- SnMg2SiAs4 (I-42m, no. 121): PET-MAD-S 1.6 (machine-learned potential) E_f -0.37 eV atom⁻¹
- AlRuIn2O6 (R-3, no. 148): rSCAN (remark: doubtful: it includes the strain energy of another functional's geometry) E_f -1.90 eV atom⁻¹
- CuNiLa2Ge2 (P-6m2, no. 187): PET-OMat-S (machine-learned potential) E_f -0.69 eV atom⁻¹
- Zn2BaO3 (Immm, no. 71): vdW-DF-cx E_f -2.05 eV atom⁻¹
- wolframite indium orthoniobate: SevenNet-0 (machine-learned potential) E_f -2.21 eV atom⁻¹
- Mn5Ge (R32, no. 155): HSE (remark: not the ground state; doubtful) E_f 0.12 eV atom⁻¹
- V2MgCaO7 (C2, no. 5): GGA-PBEsol E_f -2.71 eV atom⁻¹
- Cs2PbCrCl6 (Fm-3m), spins ferromagnetic: DFT-LDA (remark: doubtful: it includes the strain energy of another functional's geometry) E_f -1.84 eV atom⁻¹
- InPd2 (C2/m, no. 12): r²SCAN E_f -0.57 eV atom⁻¹; vs measured: InPd2 (Pnma): formation enthalpy -181.2 kJ/mol, or -0.6261 eV/atom (powder, 320 K, liquid-tin solution calorimetry)
- Ba3TaO6 (C2/m): r²SCAN E_f -2.95 eV atom⁻¹
- Ga3InAsSb3 (Amm2, no. 38): DFT-LDA E_f -0.15 eV atom⁻¹
- Zn4Au5Ge (P4/mmm, no. 123): vdW-DF-cx (remark: doubtful: it includes the strain energy of another functional's geometry) E_f -0.17 eV atom⁻¹